Simulation summary

Al4PAs3 (space group Amm2) / DFT (LDA) (remark: without LO-TO splitting) / top zone-centre optical mode: 408 1/cm
Al3ScC3 (space group #194), +1% [0001] uniaxial strain / DFT (r2SCAN) (remark: without LO-TO splitting) / top zone-centre optical mode: 806 1/cm
Sr2SnZrO6 (space group I4/m) / MACE-MPA-0 (machine-learned potential) (remark: without LO-TO splitting) / top zone-centre optical mode: 728 1/cm
Ag3LiCl4 (space group #12) / MACE-MPA-0 (machine-learned potential) (remark: without LO-TO splitting) / top zone-centre optical mode: 204 1/cm
Pd9PtFe2 (space group #123) / EAM (force field) (remark: without LO-TO splitting) / top zone-centre optical mode: 224 1/cm
Sb3Ga2P4As (space group #160) / PET-MAD-S 1.6 (machine-learned potential) (remark: without LO-TO splitting) / top zone-centre optical mode: 410 1/cm
MgZnO2 (space group P3m1), -1.5% uniaxial strain along [11-20] / DFT (PBEsol) (remark: without LO-TO splitting) / top zone-centre optical mode: 543 1/cm
ZnMgNa2As2 (space group #115), +2% biaxial strain in (001), no Poisson relaxation / PET-MAD-S 1.6 (machine-learned potential) (remark: without LO-TO splitting) / top zone-centre optical mode: 302 1/cm
3C-SiC / DFT (LDA) (remark: without LO-TO splitting) / top zone-centre optical mode: 803 1/cm; vs experimental value: highest zone-centre phonon = 797.5 cm⁻¹ (3C (zinc blende), 292 K, FTIR reflectance)
CdSnS2 (space group #123) / DFT (PBEsol) (remark: without LO-TO splitting) / top zone-centre optical mode: 200 1/cm
Ti6NiZn (space group Pm-3) / PET-OMat-S (machine-learned potential) (remark: without LO-TO splitting) / top zone-centre optical mode: 292 1/cm
c-BP / revPBE (remark: without LO-TO splitting) / top zone-centre optical mode: 814 1/cm; vs experimental value: highest zone-centre phonon = 794 cm⁻¹ (zinc blende, 300 K, Raman scattering)
Fe2Mn (space group #164), -4.5% biaxial strain in (0001), no Poisson relaxation / MEAM (force field) (remark: without LO-TO splitting) / top zone-centre optical mode: 260 1/cm
K6O2BrI (space group #123) / SevenNet-0 (machine-learned potential) (remark: without LO-TO splitting) / top zone-centre optical mode: 300 1/cm
BaSrHf2O6 (space group Imm2), at 5 GPa / DFT (PBEsol) (remark: without LO-TO splitting) / top zone-centre optical mode: 833 1/cm
GaSc3N4 (space group #65) / r²SCAN+SOC (remark: without LO-TO splitting) / top zone-centre optical mode: 681 1/cm
RbInZr2O6 (space group I-42m), at 6 GPa / MACE-MPA-0+D3(BJ) (machine-learned potential) (remark: without LO-TO splitting) / top zone-centre optical mode: 779 1/cm
WTeSe, isolated sheet, ε_biax = +2.25% in plane / PET-OMat-S (machine-learned potential) (remark: without LO-TO splitting) / top zone-centre optical mode: 267 1/cm
Ni3Co2Fe5 (space group #10) / PET-OMat-S (machine-learned potential) (remark: without LO-TO splitting) / top zone-centre optical mode: 286 1/cm
CsGe3P3 (space group #26) / SevenNet-l3i5 (machine-learned potential) (remark: doubtful: it relaxed to a cell whose proportions differ from the given one's by over 8%; without LO-TO splitting) / top zone-centre optical mode: 315 1/cm
rocksalt CdTe / DFT (PBE) (remark: without LO-TO splitting) / top zone-centre optical mode: 68 1/cm; vs experimental value: CdTe (F-43m): highest zone-centre phonon = 141 cm⁻¹ (Raman scattering)
B2 AgMg (space group #221) / PBE+SOC (remark: without LO-TO splitting) / top zone-centre optical mode: 213 1/cm
GaIn3N3As (space group #156) / PET-OMAD-S (machine-learned potential) (remark: without LO-TO splitting) / top zone-centre optical mode: 553 1/cm
α-quartz GeO2, pressure: 1.5 GPa / DFT (PBEsol) (remark: without LO-TO splitting) / top zone-centre optical mode: 898 1/cm; vs experimental value: GeO2 (P3121) at ambient pressure: highest zone-centre phonon = 960 cm⁻¹ (Raman)
Ba2HgGa2O6 (space group R-3m) / MACE-MPA-0 (machine-learned potential) (remark: without LO-TO splitting) / top zone-centre optical mode: 671 1/cm
WV2NbSi8 (space group #47) / PET-OMat-S (machine-learned potential) (remark: without LO-TO splitting) / top zone-centre optical mode: 411 1/cm
chalcopyrite MgSiN2 / DFT (LDA) (remark: without LO-TO splitting) / top zone-centre optical mode: 881 1/cm; vs experimental value: MgSiN2 (wurtzite-derived orthorhombic, Pna21): highest zone-centre phonon = 1026 cm⁻¹ (powder, Raman)
NaCl-type HfC, shear strain of +1.12% between the [001] and [110] directions / PET-MAD-S 1.6 (machine-learned potential) (remark: without LO-TO splitting) / top zone-centre optical mode: 417 1/cm
RuHfPb2O6 (space group #225) / MACE-MPA-0 (machine-learned potential) (remark: without LO-TO splitting) / top zone-centre optical mode: 756 1/cm
Ga2PSb (space group #166), lattice fixed to that of In2PSb / DFT (LDA) (remark: without LO-TO splitting) / top zone-centre optical mode: 132 1/cm
CuCd2GaS4 (space group I-42m), -2.4% biaxial strain in the (100) plane / DFT (PBE) (remark: without LO-TO splitting) / top zone-centre optical mode: 316 1/cm
CsAg2In2As3 (space group P-4m2), +0.75% biaxial strain in the (001) plane / SevenNet-0 (machine-learned potential) (remark: without LO-TO splitting) / top zone-centre optical mode: 164 1/cm